Calculated properties

| formula | symmetry | system | functional | remark | volume [Å³ per atom] | measured |
|---|---|---|---|---|---|---|
| CuNiBi2In8 | I4/mmm | - | r²SCAN | - | 25.8 | - |
| VSn2I6 | C2/m | - | LDA | - | 36.0 | - |
| Al2BP3 | I-4m2 | - | TM | - | 17.1 | - |
| HfTi2Se6 | R-3 | - | r2SCAN+D3(BJ)-ATM | - | 23.2 | - |
| wurtzite BP | P63mc | uniaxial [11-20] strain of -0.8% | r²SCAN | - | 11.6 | unstrained BP (F-43m): volume = 11.68 Å³/atom (diffraction) |
| WZnAl2 | I-4m2 | ε_biax = -1% in the (001) plane | r²SCAN | - | 14.3 | - |
| La2NiP2 | I4/mmm | -1.5% biaxial strain in the (100) plane | r2SCAN-L | - | 24.1 | - |
| LaAuOS | Cmme | - | WC | - | 18.9 | - |
| Cr3Si-type Nb3Sb | - | - | MS1 | - | 18.2 | volume = 18.24 Å³/atom (diffraction) |
| Zn2SiO4-II | - | - | PET-OMat-S (machine-learned potential) | - | 11.8 | Zn2SiO4 (R-3): volume = 12.42 Å³/atom (diffraction) |
| Mg2TiZn6 | P6/mmm | - | GGA-PBEsol | - | 15.5 | - |
| Ge5Si7 | P3m1 | - | GGA-PBEsol | - | 21.1 | - |
| La3Ga2 | I4/mmm | - | MACE-MPA-0 (machine-learned potential) | doubtful: it relaxed to a cell whose proportions differ from the given one's by over 8% | 28.9 | - |
| ordered Cd0.6Mg0.4Se | R3m | - | r²SCAN | - | 27.8 | - |
| L12 Pd3Sn | Pm-3m | - | mBEEF | - | 15.7 | volume = 15.71 Å³/atom (diffraction) |
| SrYAl2Ga2 | Imm2 | - | GGA-PBEsol | - | 20.6 | - |
| Ca3Ag2Zn | P2/m | - | GGA-PBEsol | - | 23.9 | - |
| CoAuAg2 | R3m | - | MACE-MPA-0 (machine-learned potential) | - | 16.4 | - |
| V7Al | Cmmm | - | HSE06 | - | 13.3 | - |
| beta-GaSe | P63/mmc | - | PET-OMat-S+D3(BJ) (machine-learned potential) | - | 24.6 | volume = 24.13 Å³/atom (diffraction) |
| Sr2NiCu | Amm2 | - | GGA-PBEsol | - | 25.7 | - |
| Ta3Mn2 | R-3m | - | PET-OMat-S (machine-learned potential) | - | 15.3 | - |
| Cr3Ir | Pm-3n | - | optB88-vdW | - | 12.4 | volume = 12.85 Å³/atom (diffraction) |
| InHfF5 | Imm2 | - | r²SCAN | - | 21.3 | - |
| Ga2Se2Te | I41md | +1% uniaxial strain along [001] | GGA-PBEsol | - | 28.4 | unstrained Ga2Se2Te (I41md): volume = 28.26 Å³/atom (diffraction) |
| Al5NP3As | Imm2 | - | GFN1-xTB (tight binding) | - | 19.5 | - |
| L12 YAl3 | Pm-3m | - | HSE06 | - | 19.1 | - |
| La2FeMo3C4 | C222 | - | GGA-PBEsol | - | 14.4 | - |
| ordered Sc0.5Al0.5N | I41/amd | - | PET-OMat-S (machine-learned potential) | - | 10.1 | - |
| Zr2In | P63/mmc | - | vdW-DF-cx | - | 21.7 | - |
| Cu6SnTeSe4S4 | Imm2 | - | vdW-DF2 | - | 24.5 | - |
| ordered Sr0.5Ca0.5S2 | P2/c | - | optB88-vdW | - | 24.6 | - |